ZnCdMg2O4 in Cm, No. 8, point defect Ga_Cd (site 2 of 2), 1 out of 4 by revPBE (remark: doubtful: it includes the strain energy of another functional's geometry) => energy of substitution -0.48 eV
CrNaSe2(11-20) slab in R-3m, No. 166, 7.4 Å thick film by GGA-PBEsol => largest local spin magnetic moment μ_spin 2.806 μ_B
copper indium ditelluride (CuInTe2) in I-42d, No. 122 by CHGNet 0.3.0 (machine-learned potential) => elastic constant C44 2.84 GPa, Poisson's ratio from the Hill-averaged bulk and shear moduli 0.480, longitudinal wave speed cL in a polycrystal 2.743 km s⁻¹, polycrystalline transverse sound velocity 0.538 km s⁻¹, Debye temperature from elastic constants 58.14 K [experiment: Poisson's ratio 0.313, longitudinal speed of sound 3.516 km/s (polycrystal, 295 K, ultrasonic pulse-echo), transverse speed of sound 1.853 km/s (polycrystal, 295 K, ultrasonic pulse-echo), Debye temperature 195 K (chalcopyrite)]
Bi3La4 in I-43d, No. 220 by PBEsol+D3(BJ) (remark: doubtful) => DOS within ~0.4 eV of EF 1.019 states/eV per atom